Task: estimate the HSE06 hybrid DFT result for alpha-elemental tin [Fd-3m, #227] ((110) in-plane biaxial strain of +1%).
Answer: volume per atom 36 A^3/atom
When unstrained Sn (Fd-3m) is measured, the volume is 34.19 Å³/atom (diffraction).

Task: estimate the rev-vdW-DF2 result for tetragonal Rh<sub>3</sub>CuTi<sub>4</sub> [P4/mmm, #123].
Answer: volume per atom 15 A^3/atom

Q: What does HISS give for orthorhombic ordered InGaGeTe<sub>1.5</sub>Se<sub>1.5</sub> [Amm2, #38]?
A: The volume per atom is 25 A^3/atom.

Q: What does r2SCAN meta-GGA give for tetragonal mercury(II) telluride [P4<sub>2</sub>/mnm, #136]?
A: The volume per atom is 38 A^3/atom.
Measurements on HgTe (F-43m) find a volume of 34.01 Å³/atom (diffraction).

Q: What does DFT (PBEsol) give for YSc2InN4 [Cmmm] (-0.5% biaxial strain in the (001) plane)?
A: The volume per atom is 12 A^3/atom.

Q: What does BLYP give for cubic V<sub>2</sub>MoCr [Fm-3m, #225] (-0.75% [110] uniaxial strain)?
A: The volume per atom is 14 A^3/atom.

Q: What does PBEsol+D3 give for hexagonal lanthanum sesquioxide?
A: The volume per atom is 16 A^3/atom.
Experiment gives La2O3 (Ia-3) a volume of 18.62 Å³/atom (diffraction).

Task: estimate the r2SCAN meta-GGA result for tetragonal CoCu<sub>8</sub> [I4/mmm, #139].
Answer: volume per atom 11 A^3/atom

Q: What does DFT (PBEsol) give for Ca2ScSe3 [C2/m]?
A: The volume per atom is 23 A^3/atom.

Task: estimate the MACE-MPA-0 (machine-learned potential) result for BaSiTe3 [P-1].
Answer: volume per atom 37 A^3/atom

Q: What does SevenNet-l3i5 (machine-learned potential) give for the lanthanum zirconium bismuth oxide LaZrBiO6 [#149]?
A: The volume per atom is 16 A^3/atom.

Q: What does PET-MAD-S 1.6 (machine-learned potential) give for orthorhombic ordered Al<sub>0.625</sub>In<sub>0.375</sub> [Amm2, #38] (remark: doubtful: it relaxed to a cell whose proportions differ from the given one's by over 8%)?
A: The volume per atom is 22 A^3/atom.

Task: estimate the vdW-DF2 result for orthorhombic Mg<sub>5</sub>CdTe<sub>3</sub>Se<sub>3</sub> [Pmm2, #25].
Answer: volume per atom 26 A^3/atom

Task: estimate the PET-MAD-S 1.6 (machine-learned potential) result for orthorhombic KLi<sub>2</sub>F<sub>3</sub> [Immm, #71] ((010) in-plane biaxial strain of -0.8%).
Answer: volume per atom 11 A^3/atom

Task: estimate the TPSS result for tetragonal AgB [I4/mmm, #139].
Answer: volume per atom 14 A^3/atom

Q: What does HISS give for cubic LiAgO [F-43m, #216]?
A: The volume per atom is 13 A^3/atom.

Q: What does HISS give for orthorhombic Cu<sub>2</sub>MnGeS<sub>2</sub>Te<sub>2</sub> [Fmm2, #42]?
A: The volume per atom is 23 A^3/atom.

Task: estimate the PET-OMat-S (machine-learned potential) result for monoclinic yttrium oxide fluoride [P2<sub>1</sub>/c, #14].
Answer: volume per atom 14 A^3/atom
As measured, YOF (R-3m) has a volume of 13.10 Å³/atom (diffraction).

Q: What does r2SCAN+rVV10 give for rhombohedral Co<sub>3</sub>PdGeSi<sub>3</sub> [R3, #146]?
A: The volume per atom is 12 A^3/atom.

Task: estimate the r2SCAN+D3(BJ)-ATM result for orthorhombic Ta<sub>2</sub>Ru<sub>3</sub> [Fmmm, #69].
Answer: volume per atom 16 A^3/atom

Task: estimate the SG4 result for trigonal NbHf<sub>5</sub>C<sub>6</sub> [P-3m1, #164].
Answer: volume per atom 12 A^3/atom

Task: estimate the r2SCAN meta-GGA result for tetragonal La<sub>4</sub>Pd<sub>2</sub>Zn<sub>2</sub>BC [I4/mmm, #139] (-1.2% [100] uniaxial strain).
Answer: volume per atom 23 A^3/atom

Q: What does PET-OMAD-S (machine-learned potential) give for monoclinic ordered Mg<sub>0.5</sub>Cd<sub>0.25</sub>Zn<sub>0.25</sub>Se<sub>0.25</sub>S<sub>0.75</sub> [Cm, #8]?
A: The volume per atom is 23 A^3/atom.

Q: What does SevenNet-0 (machine-learned potential) give for hexagonal Cs<sub>3</sub>AgTe [P6<sub>3</sub>/m, #176] (-1.5% [0001] uniaxial strain)?
A: The volume per atom is 50 A^3/atom.

Q: What does HSE06 hybrid DFT give for orthorhombic LiAgS [Cmme, #67]?
A: The volume per atom is 19 A^3/atom.

Task: estimate the PET-OMAD-S+D3(BJ) (machine-learned potential) result for LiNbO3-type zinc tin trioxide ((11-20) in-plane biaxial strain of +3%).
Answer: volume per atom 11 A^3/atom

Task: estimate the DFT-LDA result for In4S4TeSe [Imm2].
Answer: volume per atom 29 A^3/atom

Task: estimate the DFT-LDA result for TlPF6 [R-3m].
Answer: volume per atom 13 A^3/atom
Experimentally, TlPF6 (Pa-3) has a volume of 15.64 Å³/atom (diffraction).

Q: What does HSEsol give for RbIn4 [I4/mmm]?
A: The volume per atom is 30 A^3/atom.

Task: estimate the r2SCAN+SOC result for Ag2CuSn [P4/mmm].
Answer: volume per atom 17 A^3/atom

Task: estimate the PET-OMAD-S (machine-learned potential) result for Ca4PbTe5 [I4/mmm] (at 2 GPa).
Answer: volume per atom 30 A^3/atom

Q: What does PBEsol+D3(BJ) give for tetragonal RbClF [I4/mmm, #139]?
A: The volume per atom is 23 A^3/atom.